DFT results

crystal, symmetry, case, functional, remark, result, measured
KRbZrF6, P-3m1, -, LDA, doubtful: it includes the strain energy of another functional's geometry, formation energy -3.59 eV/atom, -
thallium iodide, "Cmcm, #63", "two-dimensional structure, 1L", PET-OMat-S (machine-learned potential), doubtful: it includes the strain energy of another functional's geometry, formation energy -0.75 eV/atom, -
GePd2Si(100) slab, "Pmn21, #31", d_slab = 5.2 Å, r²SCAN, -, density of states within about 0.2 eV of the Fermi energy 0.367 states/eV per atom, -
L12 Co3Ti(111) slab, -, d_slab = 8.2 Å, PBE, -, net magnetization 0.70 Bohr magnetons per atom, -
AsGa4N3, "P-43m, #215", "point defect V_As^0, 32-atom supercell, referenced to the pure elements", RPBE, doubtful: it includes the strain energy of another functional's geometry, formation energy E_f -0.46 eV, -
CoCu(11-20) slab, "R-3m, #166", d_slab = 7.4 Å, AM05, -, density of states within about 0.2 eV of the Fermi energy 1.089 states/eV per atom; electron spin polarization in an energy window around EF -68.97 %; largest atomic spin magnetic moment 1.804 μB, -
SrScSi4, I-4m2, "(100) surface, 6.3 Å film", PET-OMat-S (machine-learned potential), -, surface formation energy 0.65 J/m2, -
C2TaTi(11-20) slab, "R-3m, #166", d_slab = 9.3 Å, PBEsol, -, average nearest-neighbor distance 2.125 Å; geometric slab thickness excluding atomic radii 7.741 Å; shortest interatomic contact 2.049 Å, -
wurtzite cadmium sulfide(11-20) slab, -, d_slab = 10.5 Å, PBE, -, electron affinity (EA) 4.35 eV, CdS (P63mc): electron affinity = 4.5 eV
B2 TiOs, Pm-3m, "(110) surface, 6.5 Å film", PBEsol, -, average nearest-neighbor distance 2.607 Å; geometric slab thickness excluding atomic radii 4.348 Å; shortest interatomic contact 2.561 Å, -
NbS4V(100) slab, "Cmmm, #65", d_slab = 8.2 Å, PBE, -, density of states within about 0.2 eV of the Fermi energy 0.891 states/eV per atom, -
indium monosulfide, "P63/mmc, #194", -, HSE06@PBE, -, theoretical band gap 1.53 eV, "InS (Pnnm): band gap = 1.9 eV (single crystal, 300 K, optical measurements)"